DFT results

* AlCl₃ (aluminum trichloride) (C2/m), biaxial ε_∥ = -0.75%, (001) plane: PBE+D3(BJ) longest Cl bond length in the first coordination shell 2.325 Å, ε_⊥ (normal to the (001) plane) 0.204 %
* BaSrZrSnO₆ (F4̄3m): HSE06@PBE calculated band gap E_g 6.1 eV
* BaCaV2O6 (P-6m2): PBE maximum site-projected spin moment 0.204 μ_B
* CoCl₂ (cobalt dichloride), sheet: PBEsol average in-plane Young's modulus of the sheet 16.35 N/m, maximum site-projected spin moment 2.430 μ_B
* CdCl2-type nickel dichloride (R3̄m): rev-vdW-DF2 D_calc 3.683 g cm⁻³, ⟨d_NN⟩ 2.384 Å, lattice constant a 3.450 Å, length of lattice vector c 17.00 Å, average Ni-site bond length (6 nearest neighbors) 2.384 Å [experiment: density 3.51 g/cm³ (298 K), a = 3.478, c = 17.41 Å]
* CuAl₂CGe (P3m1): r2SCAN calculated band gap E_g 0.0 eV
* VMoP₂ (P3m1): r2SCAN D_calc 6.250 g cm⁻³, ⟨d_NN⟩ 2.405 Å, lattice constant a 3.188 Å, length of lattice vector c 12.61 Å, average P-site bond length (6 nearest neighbors) 2.424 Å
* IrMoO5 (Amm2), -1.5% biaxial strain in the (001) plane: PBE DOS near E_F (about ±0.2 eV) 0.277 states/eV per atom, E(ε) − E(0) 10.90 meV atom⁻¹, average in-plane normal stress (+ tensile, − compressive) -8.618 GPa
* Ta2O5 (Cmmm), +0.5% biaxial strain in the (001) plane: mBJ calculated lowest direct bandgap 4.087 eV [experiment: unstrained Ta2O5 (Amm2): band gap 4.0 eV (powder, diffuse reflectance)]
* ZrTaSi (Pnma): SCAN (remark: doubtful: it includes the strain energy of another functional's geometry) enthalpy of formation -0.8 eV/atom
* Co₂P (dicobalt phosphide) (Fm3̄m): PBEsol volume per atom 11 Å³ per atom [experiment: Co2P (Pnma): volume 10.92 Å³/atom (diffraction)]
* BaZrPb6 (P4/mmm): PBEsol volume per atom 29 Å³ per atom
* AgSbSe2 (P3m1): PBE enthalpy of formation -0.1 eV/atom [experiment: AgSbSe2 (Fm-3m): formation enthalpy -91 kJ/mol (298 K, EMF)]
* BiSbTe₃ (C2/m): rVV10 enthalpy of formation -0.1 eV/atom
* VMo2As (I-42m): PBE magnetic moment per atom 0.0 μB per atom
* RuMoSi4 (Cmme): r2SCAN DOS near E_F (about ±0.4 eV) 0.157 states/eV per atom